Simulation summary

Within PET-OMat-S (machine-learned potential), Al$_4$InP$_2$Sb$_3$ (Imm2, orthorhombic) is found to have a G$_{VRH}$ of 30.86 GPa, a modulus of elasticity (Hill average) of 78.18 GPa, a highest zone-center phonon frequency of the computed cell of 404.1 cm-1, a mixing enthalpy with respect to Imm2 In$_5$P$_2$Sb$_3$ and Imm2 Al$_5$P$_2$Sb$_3$ of 13.22 meV/atom, a Voigt-Reuss-Hill Poisson ratio ν$_{VRH}$ of 0.267 and an empirical Vickers hardness estimate of 4.660 GPa.
FeCo$_4$Ga$_5$ (P4/mmm, tetragonal) was studied in PET-OMat-S (machine-learned potential), where its G$_{VRH}$ equals 68.16 GPa, its modulus of elasticity (Hill average) equals 180.7 GPa, its elastic constant C$_{11}$ equals 219.9 GPa, its elastic constant C$_{12}$ equals 154.7 GPa, its elastic constant C$_{13}$ equals 144.0 GPa and its elastic constant C$_{33}$ equals 231.7 GPa.
Within SevenNet-l3i5 (machine-learned potential), CaNiAl (Pbcm, orthorhombic) is found to have a G$_{VRH}$ of 30.33 GPa, a modulus of elasticity (Hill average) of 78.98 GPa, a Voigt-Reuss-Hill Poisson ratio ν$_{VRH}$ of 0.302, a polycrystalline longitudinal elastic wave velocity v$_l$ of 5.440 km s⁻¹, a transverse sound velocity v$_t$ of the polycrystalline aggregate of 2.897 km s⁻¹ and a Debye characteristic temperature from elastic data of 359.5 K.
Within PET-OMat-S (machine-learned potential), HfTaC$_2$ (P4/nmm, tetragonal) is found to have a G$_{VRH}$ of 186.0 GPa, a modulus of elasticity (Hill average) of 453.4 GPa, an elastic constant C$_{11}$ of 507.8 GPa, an elastic constant C$_{12}$ of 186.6 GPa, an elastic constant C$_{13}$ of 109.9 GPa and an elastic constant C$_{33}$ of 590.7 GPa. In the lab, HfTaC2 (alloy, Fm-3m) shows a Young's modulus of 523.8 GPa.
Within SevenNet-l3i5+D3(BJ) (machine-learned potential), In5P3As2 (C2) is found to have a G$_{VRH}$ of 29.78 GPa, a modulus of elasticity (Hill average) of 77.04 GPa, a Voigt-Reuss-Hill Poisson ratio ν$_{VRH}$ of 0.293, an empirical Vickers hardness estimate of 4.497 GPa, a polycrystalline longitudinal elastic wave velocity v$_l$ of 4.486 km s⁻¹ and a transverse sound velocity v$_t$ of the polycrystalline aggregate of 2.426 km s⁻¹.
Cd$_3$ZnS$_3$Te (Pm, monoclinic) was studied in PET-MAD-S 1.6 (machine-learned potential), where its G$_{VRH}$ equals 16.43 GPa, its modulus of elasticity (Hill average) equals 44.91 GPa, its Voigt-Reuss-Hill Poisson ratio ν$_{VRH}$ equals 0.367, its polycrystalline longitudinal elastic wave velocity v$_l$ equals 3.954 km s⁻¹, its transverse sound velocity v$_t$ of the polycrystalline aggregate equals 1.814 km s⁻¹ and its Debye characteristic temperature from elastic data equals 205.3 K.
Within MACE-MPA-0 (machine-learned potential), VMoMn$_2$Co$_{12}$ (Imm2, orthorhombic) is found to have a G$_{VRH}$ of 93.72 GPa, a modulus of elasticity (Hill average) of 238.2 GPa, a highest zone-center phonon frequency of the computed cell of 253.2 cm-1, a mixing enthalpy with respect to P$\bar{6}$m2 VMnCo$_6$ and P$\bar{6}$m2 MoMnCo$_6$ of 4.128 meV/atom, a Voigt-Reuss-Hill Poisson ratio ν$_{VRH}$ of 0.271 and a polycrystalline longitudinal elastic wave velocity v$_l$ of 5.798 km s⁻¹.
WRhPtNi (I$\bar{4}$m2, tetragonal) was studied in MACE-MPA-0 (machine-learned potential), where its G$_{VRH}$ equals 125.0 GPa, its modulus of elasticity (Hill average) equals 328.0 GPa, its elastic constant C$_{11}$ equals 404.7 GPa, its elastic constant C$_{12}$ equals 257.2 GPa, its elastic constant C$_{13}$ equals 216.3 GPa and its elastic constant C$_{33}$ equals 435.7 GPa.
Within PET-OMat-S+D3(BJ) (machine-learned potential), YHBrI (P6$_3$mc, hexagonal) is found to have a G$_{VRH}$ of 19.24 GPa, a modulus of elasticity (Hill average) of 47.86 GPa, an elastic constant C$_{11}$ of 97.28 GPa, an elastic constant C$_{12}$ of 22.95 GPa, an elastic constant C$_{13}$ of 6.60 GPa and an elastic constant C$_{33}$ of 41.94 GPa.
TiRuCoAl (F-43m) was studied in SevenNet-0 (machine-learned potential), where its G$_{VRH}$ equals 60.81 GPa, its modulus of elasticity (Hill average) equals 166.3 GPa, its elastic constant C$_{11}$ equals 270.5 GPa, its elastic constant C$_{12}$ equals 178.6 GPa, its elastic constant C$_{44}$ equals 73.34 GPa and its Voigt-Reuss-Hill Poisson ratio ν$_{VRH}$ equals 0.367.
Hf$_4$Zr$_8$Ag$_3$Au (I4/mmm, tetragonal) was studied in SevenNet-l3i5 (machine-learned potential), where its G$_{VRH}$ equals 27.62 GPa, its modulus of elasticity (Hill average) equals 75.97 GPa, its highest zone-center phonon frequency of the computed cell equals 170.1 cm-1, its mixing enthalpy with respect to P4/mmm HfZr$_2$Ag and P4/mmm HfZr$_2$Au equals 3.570 meV/atom, its Voigt-Reuss-Hill Poisson ratio ν$_{VRH}$ equals 0.375 and its polycrystalline longitudinal elastic wave velocity v$_l$ equals 3.828 km s⁻¹.
Within PET-MAD-S 1.6 (machine-learned potential), ordered YP$_{0.75}$Sb$_{0.25}$ (Cmmm, orthorhombic) is found to have a G$_{VRH}$ of 53.61 GPa, a modulus of elasticity (Hill average) of 130.2 GPa, a highest zone-center phonon frequency of the computed cell of 277.6 cm-1, a Voigt-Reuss-Hill Poisson ratio ν$_{VRH}$ of 0.214, a polycrystalline longitudinal elastic wave velocity v$_l$ of 5.535 km s⁻¹ and a transverse sound velocity v$_t$ of the polycrystalline aggregate of 3.339 km s⁻¹.